Volume, by material and method

Ni2Zn11 (I-43m). Calculations give 13.17 Å³/atom with r²SCAN and 13.02 Å³/atom with GGA-PBEsol. Measurements give 13.65 Å³/atom (diffraction).

K7Nb(SO4)6 (R-3). Calculations give 16.34 Å³/atom with r²SCAN. Measurements give 16.04 Å³/atom (diffraction).

LiIr (P-6m2). Calculations give 13.14 Å³/atom with GGA-PBEsol, 12.74 Å³/atom with DFT-LDA, 13.25 Å³/atom with r²SCAN, 13.13 Å³/atom with PET-OMAD-S (machine-learned potential) and 13.52 Å³/atom with GGA-PBE. Measurements give 13.36 Å³/atom (diffraction).

Cr23C6-type Ni23B6. Calculations give 9.42 Å³/atom with GGA-PBEsol and 9.52 Å³/atom with r²SCAN. Measurements give 10.74 Å³/atom (diffraction).

C9H8N2S5 (P-1). Calculations give 12.71 Å³/atom with r2SCAN+rVV10. Measurements give 13.12 Å³/atom (120 K, diffraction).

KEuPSe4 (Pnma). Calculations give 28.69 Å³/atom with r2SCAN+rVV10. Experiment gives 30.28 Å³/atom (170 K, diffraction).

TbCo2Ge2 (I4/mmm). Calculations give 15.93 Å³/atom with GGA-PBE, 15.81 Å³/atom with r²SCAN and 14.84 Å³/atom with DFT-LDA. In the lab it is 15.99 Å³/atom (diffraction).

Li2In2GeSe6 (Cc). Calculations give 25.43 Å³/atom with GGA-PBEsol, 26.52 Å³/atom with r²SCAN, 25.14 Å³/atom with PBE+D3, 28.37 Å³/atom with B3LYP and 24.31 Å³/atom with DFT-LDA. Measurements give 25.68 Å³/atom (296 K, diffraction).

C16H8Br2F4N2 (P-1). Calculations give 11.85 Å³/atom with r2SCAN+rVV10. In the lab it is 12.34 Å³/atom (100 K, diffraction).

PrTl3 (Pm-3m). Calculations give 27.96 Å³/atom with r²SCAN. Measurements give 26.83 Å³/atom (diffraction).

C4H2Cl2N4O3 (P21/c). Calculations give 12.6 Å³/atom with r2SCAN+rVV10. Measurements give 13.05 Å³/atom (100 K, diffraction).

Y2Fe14B (P42/mnm). Calculations give 14.07 Å³/atom with PBE0, 13.3 Å³/atom with GGA-PBE, 13.61 Å³/atom with HSEsol, 14.13 Å³/atom with HSE and 13.44 Å³/atom with r²SCAN. In the lab it is 13.54 Å³/atom (diffraction).

Pr9Sb5O5 (P4/n). Calculations give 25.78 Å³/atom with r2SCAN+rVV10. In the lab it is 25.15 Å³/atom (296 K, diffraction).

C6H2Ag2N2O4 (P43). Calculations give 10.43 Å³/atom with r2SCAN+rVV10. Experiment gives 11.03 Å³/atom (293 K, diffraction).

C12H8BrFO (Cc). Calculations give 10.7 Å³/atom with r2SCAN+rVV10. Measurements give 11.24 Å³/atom (150 K, diffraction).

K3Na(SeO4)2 (C2/c). Calculations give 15.85 Å³/atom with r²SCAN. Measurements give 15.99 Å³/atom (diffraction).